Computed values

mohite (dicopper tin trisulfide), -2% biaxial strain in the (001) plane | LDA | V/N 18.6 Å³/atom; vs expt.: unstrained Cu2SnS3 (Cc): volume 20.06 Å³/atom (293 K, diffraction)
CoNi3Ge4 (space group Pm), -2.4% biaxial strain in the (001) plane | PET-OMat-S (machine-learned potential) | V/N 13.3 Å³/atom
Tb2Mn3Zn9 (space group Cmcm) | GGA-PBE | V/N 17.0 Å³/atom
HfSnS3O (space group Cm), +2.4% uniaxial strain along [010] | r²SCAN | V/N 21.2 Å³/atom
Ba4Se3O (space group Pm-3m) | MACE-MPA-0 (machine-learned potential) | V/N 34.1 Å³/atom
face-centered cubic platinum | GGA-PBEsol | V/N 15.0 Å³/atom; vs expt.: volume 15.09 Å³/atom (diffraction)
Ge2S3Se (space group P3m1) | MACE-MPA-0+D3(BJ) (machine-learned potential) | V/N 20.1 Å³/atom
NbZr2O6 (space group P-3m1), +1.2% biaxial strain in the (0001) plane | r²SCAN | V/N 10.8 Å³/atom
Ni6GaSi (space group P4/mmm), +2% uniaxial strain along [110] | SevenNet-l3i5 (machine-learned potential) | V/N 11.2 Å³/atom
Nb3Mo3C2N4 (space group P-3m1) | GGA-PBEsol | V/N 10.5 Å³/atom
cubic sodium tantalate (space group Pm-3m) | GGA-PBE | V/N 12.6 Å³/atom; vs expt.: volume 12.15 Å³/atom (diffraction)
HfSn3S8 (space group P-4m2), at 3 GPa | r²SCAN+D3(BJ) | V/N 21.2 Å³/atom
In2GaSbAs2 (space group P3m1) | PBE+D3(BJ) | V/N 28.6 Å³/atom
HfZrSi2O8 (space group I-4m2), -4.5% biaxial strain in the (110) plane | PET-OMat-S (machine-learned potential) | V/N 10.7 Å³/atom
Ta3VS10 (space group Pm), at 5 GPa | GGA-PBEsol | V/N 21.3 Å³/atom
indium vanadate (InVO4) (space group I41/a), +0.75% uniaxial strain along [110] | MACE-MPA-0 (machine-learned potential) | V/N 11.5 Å³/atom; vs expt.: unstrained InVO4 (Cmcm): volume 13.53 Å³/atom (diffraction)
CoNi3Si8 (space group C2/m), +1% uniaxial strain along [010] | GGA-PBE | V/N 13.4 Å³/atom
Li2CSe3 (space group P63/mcm) | GGA-PBEsol | V/N 18.1 Å³/atom
zinc germanium nitride (ZnGeN2) (space group R3m), at 10 GPa | PET-OMAD-S+D3(BJ) (machine-learned potential) | V/N 10.7 Å³/atom; vs expt.: ZnGeN2 (Pna21) at ambient pressure: volume 11.40 Å³/atom (diffraction)
LaGaAs (space group I-4m2), -2% biaxial strain in the (100) plane | PET-OMat-S (machine-learned potential) | V/N 23.8 Å³/atom
Be12Co (space group I4/mmm), -1.5% biaxial strain in the (001) plane | GGA-PBEsol | V/N 7.7 Å³/atom
MgZnO2 (space group P4/mmm), -1.5% biaxial strain in the (001) plane | vdW-DF-cx | V/N 9.6 Å³/atom
GaAlN2 (space group Pmc21) | PET-OMat-S (machine-learned potential) | V/N 11.2 Å³/atom
SnGe (space group P63mc) | GGA-PBE | V/N 30.0 Å³/atom
GeSi3O8 (space group P-4), +1% uniaxial strain along [100] | rigid-ion Morse (force field) | V/N 18.0 Å³/atom
SnGe5N8 (space group R-3m), +2% uniaxial strain along [1-100] | GGA-PBE | V/N 11.0 Å³/atom
GeInGaS4 (space group I-4m2) | GGA-PBE | V/N 20.7 Å³/atom
NiSnH3 (space group Cmcm) | LDA | V/N 10.7 Å³/atom
Au4AgIn2Sn (space group Pmm2), -2.25% uniaxial strain along [100] | PET-OMAD-S (machine-learned potential) | V/N 19.6 Å³/atom
Ta2CuNiAl8 (space group P4/mmm) | r²SCAN | V/N 18.6 Å³/atom
Ta2TiVC4 (space group P2/m), -1% biaxial strain in the (010) plane | GGA-PBEsol | V/N 10.1 Å³/atom
silver sulfide (Ag2S) (space group Cmcm) | GGA-PBEsol | V/N 19.4 Å³/atom; vs expt.: Ag2S (P21/c): volume 17.97 Å³/atom (diffraction)